GGA-PBEsol predicts that Mn1 N1 P1 Sn1 (space group P3m1) has a volume of 16.1 Å³/atom.
CHGNet 0.3.0 (machine-learned potential) gives L10 NiCu (space group P4/mmm) a volume of 11.2 Å³/atom.
MACE-MPA-0+D3(BJ) (machine-learned potential) gives Ga1 N3 Sc2 (space group P-3m1) a volume of 10.6 Å³/atom.
PBE+U predicts that La2FeAlO6 (space group Fm-3m) (at 3 GPa) (remark: doubtful) has a volume of 11.4 Å³/atom.
In experiments on Al (Fm-3m), the volume is 16.60 Å³/atom (diffraction). GGA-PBE gives fcc Al a volume of 16.5 Å³/atom.
As measured, unstrained WSe2 (P63/mmc) has a volume of 20.26 Å³/atom (diffraction). GFN1-xTB (tight binding) gives 2H-WSe2 (ε_biax = +1% in the (0001) plane) a volume of 19.2 Å³/atom.
Stillinger-Weber (force field) predicts that S3 Se2 Zn5 (space group I-4m2) has a volume of 21.0 Å³/atom.
WC gives La1 O3 Y1 (space group P3m1) (ε_biax = +2.25% in the (10-10) plane) a volume of 15.0 Å³/atom.
In experiments on unstrained Ta2C (P-3m1), the volume is 13.77 Å³/atom (293 K, diffraction). GGA-PBE predicts that alpha-Ta2C (space group P-3m1) (+2% biaxial strain in the (0001) plane) has a volume of 14.4 Å³/atom.
SevenNet-l3i5 (machine-learned potential) gives O8 Si2 Sn1 Ti1 (space group I-4m2) a volume of 10.5 Å³/atom.
GGA-PBEsol predicts that Mg3ZnO4 (space group R-3m) has a volume of 9.4 Å³/atom.
GGA-PBEsol gives Hf1 O6 Sr2 Zr1 (space group P4/mmm) a volume of 14.0 Å³/atom.
GFN1-xTB (tight binding) gives As2 In3 P1 (space group P3m1) a volume of 27.5 Å³/atom.
PBE+D3(BJ) predicts that Cu2 Na1 (space group P6/mmm) has a volume of 14.6 Å³/atom.
r²SCAN gives N3 Nb2 Ta1 (space group P-6m2) a volume of 10.8 Å³/atom.
PW91 gives Ba2 O6 Pb1 Zr1 (space group P4/mmm) (+1.5% strain applied along the [001] axis) a volume of 16.1 Å³/atom.
MACE-MPA-0 (machine-learned potential) gives As1 In4 P1 Sb2 (space group Cm) a volume of 32.0 Å³/atom.
MACE-MPA-0 (machine-learned potential) gives Ga1 In1 N1 Sb1 (space group P3m1) a volume of 22.4 Å³/atom.
GGA-PBEsol predicts that Al1 In1 S3 (space group P6_3/mmc) has a volume of 20.6 Å³/atom.
When Pt2 Si1 (I4/mmm) is measured, the volume is 15.49 Å³/atom (diffraction). WC predicts that Pt2 Si1 (space group P-62m) has a volume of 14.5 Å³/atom.
LAK gives Sb1 Se1 (space group Fm-3m) a volume of 28.3 Å³/atom.
When NbGa3 (I4/mmm) is measured, the volume is 15.65 Å³/atom (293 K, diffraction). DFT-LDA gives TiAl3-type NbGa3 a volume of 15.1 Å³/atom.
PET-MAD-S 1.6 (machine-learned potential) predicts that Al1 In1 Te2 (space group R-3m) has a volume of 28.6 Å³/atom.
Measurements on In2 S3 (I41/amd) find a volume of 23.49 Å³/atom (293 K, diffraction). DFT-LDA gives In2 S3 (space group I4_1/amd) a volume of 23.1 Å³/atom.
Experimentally, MgTe (P63mc) has a volume of 33.00 Å³/atom (diffraction). GGA-PBEsol predicts that zinc-blende MgTe has a volume of 33.4 Å³/atom.
LAK predicts that ScTaO4 (space group Cmmm) has a volume of 12.1 Å³/atom.
Experiment gives Au2 Bi1 (Fd-3m) a volume of 20.87 Å³/atom (diffraction). GGA-PBEsol gives Au2 Bi1 (space group P6_3/mmc) a volume of 21.3 Å³/atom.
rigid-ion Morse (force field) predicts that Ba1 Ca1 O6 Ti2 (space group Imm2) (-1% strain applied along the [100] axis) (remark: doubtful) has a volume of 12.1 Å³/atom.
When unstrained HfO2 (P21/c) is measured, the volume is 11.53 Å³/atom (diffraction). MACE-MPA-0 (machine-learned potential) predicts that t-HfO2 (+1.6% strain applied along the [100] axis) has a volume of 11.3 Å³/atom.
r²SCAN gives MgSnO3 (space group Pnma) a volume of 11.0 Å³/atom.
rev-vdW-DF2 predicts that Mo1 Se1 Te1 (space group P-6m2) has a volume of 22.8 Å³/atom.
r²SCAN predicts that SnGe3 (space group R3m) has a volume of 25.9 Å³/atom.